Relaxed structures from a DFT study of interstitial Ru in Ge (Fd-3m)

They can include metastable forms and reference structures, such as a clean host or a free molecule. Learned potentials proposed many of the starting structures, and made any amorphous part.

A periodic cell (Ge54Ru), relaxed in r2SCAN with forces of up to 0.17 eV/Å left:
55
Lattice="8.5147 -8.5147 0 8.5147 0 8.5147 0 -8.5147 8.5147" pbc="T T T"
Ge 4.975 -3.556 2.119
Ge 7.828 -6.364 2.16
Ge 2.164 -0.626 2.225
Ge 9.216 -10.645 3.534
Ge 6.4 -7.817 3.546
Ge 3.549 -4.972 3.538
Ge 4.973 -6.394 4.943
Ge 2.125 -3.552 4.944
Ge 5.032 -0.744 4.919
Ge 7.814 -9.231 4.971
Ge 10.743 -6.274 5.046
Ge 7.844 -3.543 4.954
Ge 9.209 -13.503 6.341
Ge 6.379 -10.702 6.34
Ge 12.078 -10.633 6.338
Ge 3.543 -7.826 6.346
Ge 9.29 -7.79 6.332
Ge 6.405 -4.965 6.346
Ge 4.959 -9.274 7.73
Ge 2.112 -6.408 7.747
Ge 7.85 -6.384 7.729
Ge 4.984 -3.535 7.745
Ge 7.809 -12.087 7.774
Ge 10.674 -9.219 7.77
Ge 13.393 -6.28 7.841
Ge 7.769 -0.683 7.918
Ge 10.462 -3.37 8.02
Ge 12.065 -13.486 9.119
Ge 6.451 -7.876 9.072
Ge 6.403 -13.493 9.217
Ge 9.266 -10.675 9.164
Ge 12.081 -7.81 9.213
Ge 9.256 -16.286 9.265
Ge 14.864 -10.684 9.267
Ge 3.576 -10.566 9.297
Ge 9.149 -5 9.29
Ge 5.013 -6.438 10.41
Ge 10.674 -12.089 10.585
Ge 7.839 -9.259 10.554
Ge 10.646 -6.401 10.636
Ge 13.463 -9.243 10.67
Ge 7.717 -3.598 10.736
Ge 12.225 -16.222 12.044
Ge 14.79 -13.654 12.044
Ge 6.446 -10.673 12.001
Ge 9.24 -7.86 12.008
Ge 9.295 -13.474 12.071
Ge 12.058 -10.704 12.068
Ge 10.633 -9.262 13.468
Ge 7.816 -6.456 13.454
Ge 13.386 -12.145 13.553
Ru 13.362 -14.771 13.839
Ge 14.949 -16.394 14.892
Ge 9.153 -10.574 14.926
Ge 11.861 -13.256 15.143

A periodic cell (Ge54Ru, charge +4), relaxed in HSE06:
55
Lattice="8.5147 -8.5147 0 8.5147 0 8.5147 0 -8.5147 8.5147" pbc="T T T"
Ge 7.787 -6.397 2.136
Ge 4.954 -3.567 2.134
Ge 2.087 -0.756 2.109
Ge 6.383 -7.804 3.546
Ge 3.549 -4.971 3.546
Ge 9.224 -10.645 3.583
Ge 7.798 -9.217 4.97
Ge 4.966 -6.387 4.96
Ge 10.628 -6.39 4.998
Ge 2.136 -3.556 4.97
Ge 7.79 -3.557 4.978
Ge 4.965 -0.72 5.003
Ge 9.232 -13.456 6.408
Ge 6.415 -10.641 6.405
Ge 12.035 -10.646 6.404
Ge 3.56 -7.795 6.373
Ge 9.217 -7.83 6.406
Ge 6.372 -4.979 6.372
Ge 7.824 -12.048 7.819
Ge 4.963 -9.217 7.792
Ge 10.628 -9.237 7.817
Ge 2.142 -6.391 7.794
Ge 7.79 -6.384 7.792
Ge 13.483 -6.386 7.783
Ge 4.968 -3.557 7.789
Ge 10.569 -3.484 7.918
Ge 7.873 -0.78 7.919
Ge 9.248 -16.281 9.227
Ge 6.404 -13.466 9.189
Ge 12.042 -13.459 9.207
Ge 14.858 -10.666 9.227
Ge 3.587 -10.626 9.223
Ge 9.225 -10.641 9.227
Ge 6.406 -7.828 9.208
Ge 12.049 -7.817 9.188
Ge 9.198 -5.011 9.23
Ge 10.641 -12.057 10.629
Ge 7.81 -9.227 10.63
Ge 13.492 -9.205 10.645
Ge 4.963 -6.389 10.598
Ge 10.662 -6.378 10.646
Ge 7.843 -3.508 10.626
Ge 12.032 -16.345 11.98
Ge 9.23 -13.46 12.02
Ge 14.928 -13.463 11.986
Ge 6.402 -10.634 12.018
Ge 12.048 -10.65 12.019
Ge 9.22 -7.824 12.021
Ru 13.485 -14.894 13.541
Ge 13.476 -12.047 13.522
Ge 10.656 -9.216 13.494
Ge 7.826 -6.392 13.521
Ge 15.012 -16.429 14.914
Ge 11.955 -13.369 14.912
Ge 9.223 -10.644 14.85

A periodic cell (Ge54Ru, charge +1, net moment 1 μB), relaxed in HSE06 with forces of up to 0.12 eV/Å left:
55
Lattice="8.5147 -8.5147 0 8.5147 0 8.5147 0 -8.5147 8.5147" pbc="T T T"
Ge 7.787 -6.376 2.072
Ge 4.954 -3.536 2.099
Ge 2.129 -0.704 2.064
Ge 9.254 -10.654 3.48
Ge 6.358 -7.779 3.49
Ge 3.547 -4.958 3.525
Ge 7.818 -9.208 4.83
Ge 4.957 -6.381 4.928
Ge 10.585 -6.413 4.946
Ge 2.131 -3.538 4.925
Ge 7.78 -3.557 4.965
Ge 4.953 -0.708 4.958
Ge 6.404 -10.78 6.066
Ge 9.216 -13.455 6.34
Ge 3.562 -7.814 6.349
Ge 12.059 -10.659 6.367
Ge 9.178 -7.851 6.393
Ge 6.356 -4.981 6.375
Ru 7.445 -9.444 7.651
Ge 7.836 -12.042 7.829
Ge 10.665 -9.228 7.778
Ge 2.114 -6.385 7.773
Ge 7.77 -6.386 7.793
Ge 13.471 -6.386 7.793
Ge 4.956 -3.553 7.786
Ge 10.62 -3.539 7.801
Ge 7.788 -0.711 7.778
Ge 4.98 -9.109 7.878
Ge 9.209 -16.316 9.19
Ge 6.368 -13.456 9.196
Ge 12.022 -13.467 9.194
Ge 3.567 -10.628 9.183
Ge 14.887 -10.644 9.202
Ge 12.046 -7.79 9.221
Ge 9.217 -4.979 9.217
Ge 9.259 -10.62 9.256
Ge 6.35 -7.698 9.337
Ge 13.469 -9.226 10.606
Ge 10.634 -6.381 10.635
Ge 7.79 -3.548 10.61
Ge 10.629 -12.078 10.67
Ge 7.76 -9.222 10.683
Ge 4.876 -6.314 10.709
Ge 12.029 -10.607 12.035
Ge 12.023 -16.349 12.065
Ge 9.175 -13.493 12.054
Ge 14.906 -13.472 12.056
Ge 6.354 -10.664 12.071
Ge 9.216 -7.794 12.057
Ge 13.34 -12.148 13.422
Ge 10.616 -9.221 13.477
Ge 7.786 -6.385 13.475
Ge 14.882 -16.318 14.894
Ge 11.989 -13.532 14.922
Ge 9.203 -10.651 14.893

A periodic cell (Ge54Ru, charge +3, net moment 3 μB), relaxed in HSE06:
55
Lattice="8.5147 -8.5147 0 8.5147 0 8.5147 0 -8.5147 8.5147" pbc="T T T"
Ge 7.784 -6.388 2.146
Ge 4.954 -3.561 2.127
Ge 2.127 -0.733 2.147
Ge 3.543 -4.973 3.541
Ge 9.214 -10.642 3.57
Ge 6.391 -7.818 3.569
Ge 7.802 -9.23 4.979
Ge 4.949 -6.393 4.953
Ge 10.624 -6.404 4.981
Ge 2.125 -3.567 4.955
Ge 7.784 -3.557 4.954
Ge 4.958 -0.729 4.953
Ge 9.235 -13.446 6.413
Ge 6.388 -10.643 6.381
Ge 12.027 -10.633 6.361
Ge 3.583 -7.793 6.414
Ge 9.213 -7.818 6.39
Ge 6.396 -5.005 6.36
Ge 4.955 -3.562 7.714
Ge 7.778 -12.074 7.831
Ge 4.953 -9.252 7.829
Ge 10.63 -9.231 7.795
Ge 2.072 -6.439 7.827
Ge 7.8 -6.401 7.795
Ge 13.469 -6.385 7.829
Ge 10.645 -3.563 7.83
Ge 7.81 -0.709 7.835
Ge 6.372 -13.493 9.238
Ge 12.064 -13.484 9.16
Ge 3.536 -10.658 9.237
Ge 14.861 -10.682 9.201
Ge 9.212 -10.633 9.202
Ge 6.397 -7.82 9.2
Ge 12.027 -7.811 9.204
Ge 9.217 -5.003 9.206
Ge 9.202 -16.343 9.277
Ge 10.588 -12.051 10.676
Ge 7.784 -9.245 10.66
Ge 13.449 -9.184 10.669
Ge 4.976 -6.443 10.672
Ge 10.639 -6.393 10.659
Ge 7.846 -3.585 10.673
Ru 13.44 -12.105 10.797
Ge 9.21 -7.818 12.037
Ge 12.035 -16.329 12.082
Ge 14.998 -13.587 12.1
Ge 9.214 -13.509 12.083
Ge 6.365 -10.664 12.055
Ge 11.966 -10.54 12.101
Ge 13.466 -12.078 13.534
Ge 10.55 -9.171 13.624
Ge 7.859 -6.479 13.625
Ge 14.837 -16.366 14.937
Ge 12.036 -13.509 14.901
Ge 9.18 -10.707 14.936

A periodic cell (Ge54Ru, charge +2, net moment 2 μB), relaxed in DD-RSH-CAM with forces of up to 0.16 eV/Å left:
55
Lattice="8.5147 -8.5147 0 8.5147 0 8.5147 0 -8.5147 8.5147" pbc="T T T"
Ge 7.791 -6.381 2.134
Ge 4.97 -3.562 2.132
Ge 2.118 -0.716 2.154
Ge 6.386 -7.806 3.544
Ge 3.546 -4.968 3.543
Ge 9.22 -10.649 3.563
Ge 4.966 -6.387 4.949
Ge 7.801 -9.222 4.964
Ge 10.608 -6.354 4.979
Ge 2.132 -3.552 4.965
Ge 7.806 -3.546 4.964
Ge 4.993 -0.744 4.971
Ge 9.225 -13.473 6.383
Ge 6.396 -10.647 6.381
Ge 12.052 -10.64 6.378
Ge 3.552 -7.803 6.364
Ge 9.225 -7.815 6.379
Ge 6.383 -4.97 6.362
Ge 7.811 -12.059 7.795
Ge 4.966 -9.223 7.776
Ge 10.64 -9.225 7.795
Ge 2.134 -6.39 7.777
Ge 7.8 -6.386 7.774
Ge 13.48 -6.383 7.808
Ge 4.966 -3.552 7.773
Ge 10.58 -3.486 7.946
Ge 7.862 -0.77 7.945
Ge 6.39 -13.479 9.193
Ge 12.047 -13.466 9.186
Ge 14.855 -10.682 9.25
Ge 9.226 -10.643 9.206
Ge 6.401 -7.822 9.186
Ge 12.06 -7.807 9.195
Ge 9.187 -5.011 9.25
Ge 9.258 -16.278 9.25
Ge 3.59 -10.607 9.252
Ge 10.643 -12.059 10.614
Ge 7.81 -9.226 10.613
Ge 13.477 -9.211 10.646
Ge 4.967 -6.387 10.559
Ge 10.657 -6.393 10.646
Ge 7.806 -3.549 10.665
Ge 12.076 -16.303 12.023
Ge 9.224 -13.461 12.026
Ge 14.881 -13.508 12.034
Ge 6.407 -10.645 12.025
Ge 12.044 -10.641 12.029
Ge 9.228 -7.826 12.029
Ge 13.46 -12.029 13.485
Ge 10.644 -9.226 13.479
Ge 7.844 -6.413 13.489
Ru 13.472 -14.911 13.701
Ge 15.036 -16.453 14.903
Ge 11.934 -13.342 14.908
Ge 9.223 -10.643 14.886

A periodic cell (Ge54Ru), relaxed in DD-RSH-CAM with forces of up to 0.16 eV/Å left:
55
Lattice="8.5147 -8.5147 0 8.5147 0 8.5147 0 -8.5147 8.5147" pbc="T T T"
Ge 7.78 -6.401 2.127
Ge 4.966 -3.549 2.133
Ge 2.107 -0.74 2.127
Ge 9.207 -10.653 3.563
Ge 6.385 -7.818 3.564
Ge 3.545 -4.971 3.56
Ge 7.892 -9.141 4.985
Ge 4.963 -6.393 4.968
Ge 2.121 -3.555 4.968
Ge 7.75 -3.536 5
Ge 4.975 -0.764 4.997
Ge 9.431 -7.6 6.181
Ge 6.424 -10.618 6.291
Ge 9.239 -13.494 6.412
Ge 12.052 -10.665 6.408
Ge 3.542 -7.788 6.417
Ge 6.369 -4.977 6.408
Ge 4.968 -9.261 7.749
Ge 10.658 -9.124 7.705
Ge 7.907 -6.376 7.705
Ge 7.778 -12.063 7.755
Ge 4.96 -3.557 7.82
Ge 7.783 -0.725 7.842
Ge 2.151 -6.361 7.873
Ge 13.494 -6.417 7.861
Ge 10.604 -3.536 7.867
Ge 9.222 -10.579 9.072
Ge 6.47 -7.834 9.064
Ge 9.22 -16.323 9.242
Ge 6.395 -13.469 9.231
Ge 3.559 -10.636 9.231
Ge 12.111 -13.468 9.269
Ge 14.878 -10.666 9.263
Ge 12.054 -7.818 9.256
Ge 9.207 -4.98 9.259
Ge 7.826 -9.218 10.605
Ge 5.065 -6.614 10.639
Ge 10.441 -11.953 10.666
Ge 13.469 -9.225 10.661
Ge 10.633 -6.398 10.663
Ge 7.798 -3.567 10.661
Ru 12.479 -13.068 11.621
Ge 14.927 -13.584 11.997
Ge 11.974 -10.596 12.025
Ge 12.095 -16.425 12.063
Ge 9.122 -13.44 12.064
Ge 6.399 -10.63 12.051
Ge 9.206 -7.817 12.083
Ge 10.958 -14.585 13.182
Ge 10.627 -9.226 13.543
Ge 7.787 -6.389 13.531
Ge 13.425 -12.09 13.591
Ge 14.884 -16.343 14.932
Ge 9.196 -10.657 14.937
Ge 12.06 -13.475 15.051

A periodic cell (Ge54Ru, charge -1, net moment 1 μB), relaxed in DD-RSH-CAM with forces of up to 0.14 eV/Å left:
55
Lattice="8.5147 -8.5147 0 8.5147 0 8.5147 0 -8.5147 8.5147" pbc="T T T"
Ge 7.829 -6.371 2.135
Ge 4.981 -3.554 2.119
Ge 2.159 -0.689 2.165
Ge 9.222 -10.649 3.542
Ge 6.403 -7.817 3.54
Ge 3.541 -4.97 3.54
Ge 4.97 -6.395 4.942
Ge 7.814 -3.546 4.933
Ge 7.819 -9.224 4.971
Ge 10.713 -6.316 4.974
Ge 2.124 -3.554 4.962
Ge 5.012 -0.693 4.954
Ge 6.376 -10.674 6.349
Ge 9.275 -7.778 6.344
Ge 9.197 -13.503 6.358
Ge 12.075 -10.625 6.356
Ge 3.537 -7.819 6.361
Ge 6.393 -4.963 6.362
Ge 7.796 -12.075 7.777
Ge 4.963 -9.251 7.755
Ge 10.667 -9.205 7.775
Ge 2.107 -6.398 7.766
Ge 7.83 -6.388 7.754
Ge 13.477 -6.35 7.829
Ge 4.971 -3.534 7.767
Ge 10.543 -3.465 7.896
Ge 7.829 -0.747 7.869
Ge 6.405 -7.83 9.144
Ge 6.4 -13.488 9.228
Ge 12.05 -13.478 9.158
Ge 9.236 -10.644 9.172
Ge 12.084 -7.8 9.217
Ge 9.249 -16.316 9.256
Ge 14.888 -10.679 9.261
Ge 3.564 -10.619 9.255
Ge 9.189 -4.992 9.263
Ge 4.974 -6.399 10.52
Ge 10.646 -12.062 10.588
Ge 7.81 -9.237 10.581
Ge 13.47 -9.237 10.644
Ge 10.641 -6.413 10.635
Ge 7.769 -3.591 10.69
Ge 6.398 -10.634 12.039
Ge 9.198 -7.823 12.042
Ge 12.128 -16.271 12.054
Ge 14.837 -13.562 12.062
Ge 9.267 -13.471 12.059
Ge 12.056 -10.675 12.055
Ge 10.632 -9.237 13.446
Ge 13.43 -12.1 13.49
Ge 7.774 -6.441 13.484
Ru 13.427 -14.806 13.798
Ge 9.199 -10.625 14.888
Ge 14.948 -16.394 15.009
Ge 11.964 -13.35 15.091

A periodic cell (Ge54Ru, charge -2), relaxed in DD-RSH-CAM with forces of up to 0.11 eV/Å left:
55
Lattice="8.5147 -8.5147 0 8.5147 0 8.5147 0 -8.5147 8.5147" pbc="T T T"
Ge 7.815 -6.372 2.111
Ge 4.986 -3.597 2.055
Ge 2.174 -0.604 2.234
Ge 9.21 -10.643 3.518
Ge 6.406 -7.839 3.524
Ge 3.561 -4.976 3.527
Ge 4.993 -6.401 4.935
Ge 2.13 -3.548 4.935
Ge 5.079 -0.878 4.866
Ge 7.796 -9.255 4.978
Ge 10.697 -6.325 5.003
Ge 7.869 -3.589 4.951
Ge 6.353 -10.712 6.342
Ge 9.272 -7.811 6.323
Ge 9.252 -13.523 6.357
Ge 12.109 -10.673 6.353
Ge 3.568 -7.811 6.383
Ge 6.41 -4.978 6.38
Ge 10.689 -9.228 7.746
Ge 13.339 -6.263 7.746
Ge 7.808 -12.104 7.754
Ge 5.004 -9.248 7.769
Ge 2.147 -6.395 7.808
Ge 7.873 -6.396 7.755
Ge 4.991 -3.557 7.806
Ge 7.647 -0.551 7.777
Ge 10.411 -3.245 7.988
Ge 9.225 -16.327 9.239
Ge 6.375 -13.538 9.157
Ge 12.116 -13.523 9.232
Ge 9.285 -10.698 9.158
Ge 14.922 -10.643 9.246
Ge 6.465 -7.841 9.162
Ge 12.132 -7.823 9.169
Ge 3.569 -10.54 9.311
Ge 9.169 -4.942 9.282
Ge 10.709 -6.39 10.549
Ge 10.685 -12.095 10.627
Ge 7.874 -9.275 10.581
Ge 13.459 -9.271 10.646
Ge 5.063 -6.436 10.591
Ge 7.704 -3.609 10.736
Ge 6.476 -10.773 11.976
Ge 9.351 -7.853 11.972
Ge 9.273 -13.519 12.066
Ge 12.098 -10.714 12.11
Ge 12.248 -16.298 12.157
Ge 14.842 -13.595 12.2
Ge 7.948 -6.461 13.374
Ge 10.687 -9.252 13.454
Ge 13.333 -12.163 13.621
Ru 13.117 -14.565 13.843
Ge 14.827 -16.246 14.7
Ge 9.083 -10.477 14.881
Ge 11.633 -13.339 15.26

A periodic cell (Ge54Ru, charge +4), relaxed in DD-RSH-CAM with forces of up to 0.10 eV/Å left:
55
Lattice="8.5147 -8.5147 0 8.5147 0 8.5147 0 -8.5147 8.5147" pbc="T T T"
Ge 7.788 -6.394 2.136
Ge 4.957 -3.566 2.135
Ge 2.085 -0.759 2.107
Ge 6.383 -7.804 3.543
Ge 3.549 -4.971 3.543
Ge 9.224 -10.645 3.583
Ge 7.797 -9.216 4.973
Ge 4.966 -6.387 4.962
Ge 10.635 -6.393 4.996
Ge 2.137 -3.557 4.973
Ge 7.791 -3.555 4.976
Ge 4.962 -0.712 5.001
Ge 9.229 -13.459 6.405
Ge 6.413 -10.643 6.402
Ge 12.037 -10.644 6.401
Ge 3.559 -7.797 6.371
Ge 9.22 -7.828 6.404
Ge 6.373 -4.977 6.37
Ge 7.822 -12.049 7.82
Ge 4.965 -9.218 7.793
Ge 10.63 -9.235 7.819
Ge 2.142 -6.389 7.795
Ge 7.79 -6.386 7.792
Ge 13.483 -6.385 7.777
Ge 4.967 -3.557 7.79
Ge 10.568 -3.485 7.914
Ge 7.873 -0.779 7.916
Ge 9.247 -16.281 9.226
Ge 6.4 -13.47 9.187
Ge 12.044 -13.461 9.209
Ge 14.858 -10.665 9.226
Ge 3.587 -10.628 9.222
Ge 9.225 -10.641 9.227
Ge 6.404 -7.827 9.209
Ge 12.053 -7.813 9.186
Ge 9.199 -5.011 9.229
Ge 10.641 -12.058 10.632
Ge 7.81 -9.226 10.633
Ge 13.488 -9.206 10.645
Ge 4.963 -6.389 10.604
Ge 10.662 -6.382 10.647
Ge 7.845 -3.506 10.624
Ge 12.027 -16.35 11.978
Ge 9.233 -13.463 12.025
Ge 14.933 -13.458 11.985
Ge 12.051 -10.652 12.023
Ge 6.399 -10.632 12.023
Ge 9.218 -7.821 12.026
Ru 13.484 -14.895 13.537
Ge 13.479 -12.055 13.519
Ge 10.655 -9.218 13.492
Ge 7.818 -6.389 13.518
Ge 15.011 -16.427 14.923
Ge 11.956 -13.371 14.921
Ge 9.223 -10.644 14.853

A periodic cell (Ge54Ru, charge +4, net moment 4 μB), relaxed in DD-RSH-CAM:
55
Lattice="8.5147 -8.5147 0 8.5147 0 8.5147 0 -8.5147 8.5147" pbc="T T T"
Ge 7.788 -6.382 2.141
Ge 4.97 -3.566 2.14
Ge 2.076 -0.761 2.109
Ge 6.383 -7.801 3.535
Ge 3.551 -4.971 3.535
Ge 9.221 -10.647 3.583
Ge 7.793 -9.214 4.973
Ge 4.967 -6.387 4.966
Ge 10.591 -6.363 4.977
Ge 2.14 -3.56 4.974
Ge 7.797 -3.554 4.98
Ge 4.989 -0.759 4.975
Ge 9.228 -13.467 6.386
Ge 6.401 -10.643 6.384
Ge 12.047 -10.644 6.385
Ge 3.554 -7.802 6.36
Ge 9.22 -7.82 6.387
Ge 6.379 -4.971 6.36
Ge 7.812 -12.056 7.823
Ge 4.967 -9.219 7.795
Ge 10.637 -9.23 7.823
Ge 2.138 -6.388 7.795
Ge 7.795 -6.384 7.794
Ge 13.482 -6.386 7.817
Ge 4.968 -3.554 7.795
Ge 10.563 -3.479 7.912
Ge 7.877 -0.787 7.913
Ge 9.238 -16.271 9.229
Ge 6.396 -13.473 9.205
Ge 12.044 -13.462 9.192
Ge 14.853 -10.66 9.233
Ge 3.595 -10.631 9.229
Ge 9.224 -10.643 9.215
Ge 6.404 -7.825 9.191
Ge 12.054 -7.812 9.206
Ge 9.206 -5.016 9.233
Ge 10.64 -12.057 10.647
Ge 7.81 -9.229 10.647
Ge 4.965 -6.388 10.585
Ge 7.848 -3.507 10.627
Ge 13.479 -9.206 10.655
Ge 10.66 -6.39 10.656
Ge 12.04 -16.34 11.992
Ge 9.207 -13.456 12.028
Ge 14.92 -13.466 12.004
Ge 6.41 -10.66 12.028
Ge 12.041 -10.626 12.027
Ge 9.243 -7.83 12.028
Ge 13.457 -12.011 13.493
Ge 10.651 -9.219 13.494
Ge 7.859 -6.413 13.496
Ru 13.479 -14.902 13.555
Ge 15.005 -16.419 14.927
Ge 11.967 -13.374 14.926
Ge 9.225 -10.643 14.859

A periodic cell (Ge54Ru, charge +1, net moment 1 μB), relaxed in DD-RSH-CAM with forces of up to 0.14 eV/Å left:
55
Lattice="8.5147 -8.5147 0 8.5147 0 8.5147 0 -8.5147 8.5147" pbc="T T T"
Ge 7.785 -6.376 2.07
Ge 4.954 -3.536 2.098
Ge 2.131 -0.708 2.061
Ge 9.253 -10.651 3.48
Ge 6.359 -7.779 3.49
Ge 3.546 -4.956 3.525
Ge 7.815 -9.209 4.834
Ge 4.957 -6.38 4.929
Ge 10.583 -6.415 4.945
Ge 2.129 -3.536 4.926
Ge 7.779 -3.558 4.966
Ge 4.952 -0.708 4.959
Ge 6.397 -10.777 6.078
Ge 9.216 -13.455 6.341
Ge 3.563 -7.817 6.346
Ge 12.059 -10.659 6.368
Ge 9.18 -7.85 6.392
Ge 6.357 -4.983 6.377
Ru 7.458 -9.436 7.659
Ge 7.834 -12.041 7.82
Ge 10.666 -9.227 7.781
Ge 2.115 -6.387 7.769
Ge 7.772 -6.386 7.796
Ge 13.473 -6.385 7.793
Ge 4.956 -3.554 7.787
Ge 10.62 -3.538 7.803
Ge 7.788 -0.711 7.779
Ge 4.985 -9.118 7.862
Ge 9.21 -16.316 9.188
Ge 6.37 -13.453 9.192
Ge 12.021 -13.469 9.192
Ge 3.572 -10.628 9.175
Ge 14.888 -10.645 9.202
Ge 12.049 -7.79 9.221
Ge 9.216 -4.977 9.217
Ge 9.259 -10.621 9.257
Ge 6.344 -7.698 9.335
Ge 13.47 -9.226 10.607
Ge 10.634 -6.38 10.636
Ge 7.79 -3.548 10.613
Ge 10.628 -12.08 10.67
Ge 7.761 -9.221 10.683
Ge 4.875 -6.313 10.712
Ge 12.028 -10.608 12.033
Ge 12.021 -16.35 12.063
Ge 9.173 -13.495 12.053
Ge 14.903 -13.468 12.06
Ge 6.354 -10.664 12.071
Ge 9.215 -7.793 12.056
Ge 13.335 -12.145 13.429
Ge 10.615 -9.222 13.476
Ge 7.786 -6.383 13.476
Ge 14.883 -16.318 14.893
Ge 11.986 -13.535 14.923
Ge 9.203 -10.651 14.892

A periodic cell (Ge54Ru, charge +3, net moment 3 μB), relaxed in DD-RSH-CAM:
55
Lattice="8.5147 -8.5147 0 8.5147 0 8.5147 0 -8.5147 8.5147" pbc="T T T"
Ge 7.783 -6.387 2.149
Ge 4.954 -3.561 2.127
Ge 2.128 -0.734 2.15
Ge 3.542 -4.974 3.539
Ge 9.213 -10.643 3.569
Ge 6.389 -7.819 3.567
Ge 7.801 -9.231 4.981
Ge 4.95 -6.393 4.954
Ge 10.625 -6.404 4.983
Ge 2.126 -3.567 4.956
Ge 7.784 -3.558 4.954
Ge 4.957 -0.73 4.953
Ge 9.235 -13.447 6.412
Ge 6.387 -10.644 6.381
Ge 12.029 -10.635 6.362
Ge 3.582 -7.794 6.412
Ge 9.213 -7.818 6.391
Ge 6.395 -5.004 6.361
Ge 4.955 -3.562 7.72
Ge 7.779 -12.072 7.831
Ge 4.955 -9.251 7.829
Ge 10.631 -9.232 7.799
Ge 2.069 -6.443 7.825
Ge 7.799 -6.401 7.798
Ge 13.468 -6.385 7.83
Ge 10.645 -3.565 7.83
Ge 7.813 -0.706 7.833
Ge 6.373 -13.493 9.235
Ge 12.055 -13.492 9.156
Ge 3.536 -10.658 9.234
Ge 14.869 -10.674 9.198
Ge 9.213 -10.634 9.205
Ge 6.395 -7.819 9.202
Ge 12.029 -7.811 9.206
Ge 9.217 -5.001 9.207
Ge 9.202 -16.343 9.279
Ge 10.591 -12.054 10.673
Ge 7.785 -9.243 10.659
Ge 13.45 -9.186 10.667
Ge 4.973 -6.441 10.668
Ge 10.637 -6.393 10.659
Ge 7.844 -3.583 10.671
Ru 13.441 -12.104 10.789
Ge 9.211 -7.818 12.039
Ge 12.036 -16.328 12.08
Ge 14.997 -13.586 12.108
Ge 9.216 -13.507 12.081
Ge 6.366 -10.663 12.053
Ge 11.966 -10.541 12.109
Ge 13.467 -12.077 13.535
Ge 10.55 -9.173 13.623
Ge 7.857 -6.479 13.623
Ge 14.838 -16.366 14.936
Ge 12.038 -13.507 14.9
Ge 9.18 -10.707 14.935

A periodic cell (Ge54Ru, net moment 2 μB), relaxed in DD-RSH-CAM with forces of up to 0.20 eV/Å left:
55
Lattice="8.5147 -8.5147 0 8.5147 0 8.5147 0 -8.5147 8.5147" pbc="T T T"
Ge 7.797 -6.369 2.121
Ge 4.981 -3.55 2.124
Ge 2.163 -0.669 2.205
Ge 6.39 -7.81 3.539
Ge 3.542 -4.964 3.539
Ge 9.22 -10.648 3.55
Ge 4.966 -6.387 4.94
Ge 7.818 -3.529 4.941
Ge 7.804 -9.224 4.958
Ge 10.646 -6.313 4.968
Ge 2.129 -3.549 4.959
Ge 5.032 -0.702 4.969
Ge 9.2 -13.492 6.354
Ge 6.378 -10.668 6.354
Ge 12.071 -10.617 6.352
Ge 3.539 -7.815 6.354
Ge 9.251 -7.795 6.35
Ge 6.394 -4.958 6.353
Ge 7.826 -6.379 7.75
Ge 7.795 -12.074 7.772
Ge 4.957 -9.247 7.753
Ge 10.659 -9.208 7.77
Ge 2.107 -6.397 7.753
Ge 13.484 -6.378 7.791
Ge 4.974 -3.528 7.751
Ge 10.566 -3.475 7.957
Ge 7.872 -0.785 7.956
Ge 12.041 -13.462 9.136
Ge 6.407 -7.828 9.135
Ge 6.38 -13.481 9.205
Ge 9.228 -10.641 9.168
Ge 12.075 -7.801 9.203
Ge 9.271 -16.291 9.281
Ge 14.868 -10.7 9.285
Ge 3.575 -10.59 9.284
Ge 9.172 -5.001 9.282
Ge 4.967 -6.388 10.478
Ge 10.64 -12.06 10.579
Ge 7.811 -9.227 10.578
Ge 13.465 -9.222 10.64
Ge 10.652 -6.406 10.635
Ge 7.761 -3.596 10.718
Ge 9.231 -13.457 12.03
Ge 12.044 -10.663 12.036
Ge 6.408 -10.627 12.032
Ge 9.219 -7.831 12.032
Ge 12.153 -16.225 12.066
Ge 14.804 -13.587 12.071
Ge 13.42 -12.073 13.49
Ge 10.63 -9.246 13.457
Ge 7.806 -6.458 13.486
Ru 13.486 -14.895 13.844
Ge 9.221 -10.643 14.919
Ge 15.052 -16.47 14.985
Ge 11.907 -13.332 14.988

A periodic cell (Ge54Ru, net moment 2 μB), relaxed in HSE06 with forces of up to 0.22 eV/Å left:
55
Lattice="8.5147 -8.5147 0 8.5147 0 8.5147 0 -8.5147 8.5147" pbc="T T T"
Ge 7.799 -6.371 2.119
Ge 4.978 -3.548 2.122
Ge 2.162 -0.671 2.196
Ge 9.221 -10.647 3.549
Ge 6.389 -7.808 3.539
Ge 3.545 -4.965 3.539
Ge 4.966 -6.387 4.943
Ge 7.816 -3.533 4.946
Ge 7.804 -9.224 4.958
Ge 10.639 -6.316 4.966
Ge 2.128 -3.55 4.958
Ge 5.029 -0.709 4.965
Ge 9.205 -13.494 6.359
Ge 6.376 -10.663 6.359
Ge 12.073 -10.623 6.356
Ge 3.542 -7.814 6.359
Ge 9.245 -7.793 6.356
Ge 6.392 -4.959 6.358
Ge 7.796 -12.073 7.771
Ge 4.958 -9.241 7.759
Ge 10.658 -9.211 7.77
Ge 2.112 -6.397 7.758
Ge 7.82 -6.379 7.756
Ge 13.484 -6.378 7.794
Ge 4.973 -3.534 7.758
Ge 10.57 -3.479 7.943
Ge 7.87 -0.781 7.943
Ge 12.043 -13.466 9.145
Ge 6.404 -7.824 9.144
Ge 6.381 -13.48 9.207
Ge 9.227 -10.642 9.172
Ge 12.073 -7.801 9.205
Ge 9.268 -16.293 9.274
Ge 14.872 -10.695 9.277
Ge 3.573 -10.594 9.276
Ge 9.177 -4.998 9.275
Ge 4.967 -6.387 10.494
Ge 10.641 -12.06 10.58
Ge 7.809 -9.227 10.579
Ge 13.468 -9.225 10.638
Ge 10.649 -6.403 10.634
Ge 7.765 -3.594 10.71
Ge 9.227 -13.454 12.029
Ge 12.039 -10.656 12.035
Ge 6.411 -10.634 12.031
Ge 9.221 -7.833 12.031
Ge 12.147 -16.23 12.07
Ge 14.811 -13.58 12.073
Ge 13.423 -12.066 13.486
Ge 10.632 -9.241 13.463
Ge 7.811 -6.455 13.484
Ru 13.489 -14.895 13.857
Ge 9.222 -10.643 14.914
Ge 15.053 -16.473 14.968
Ge 11.906 -13.33 14.971
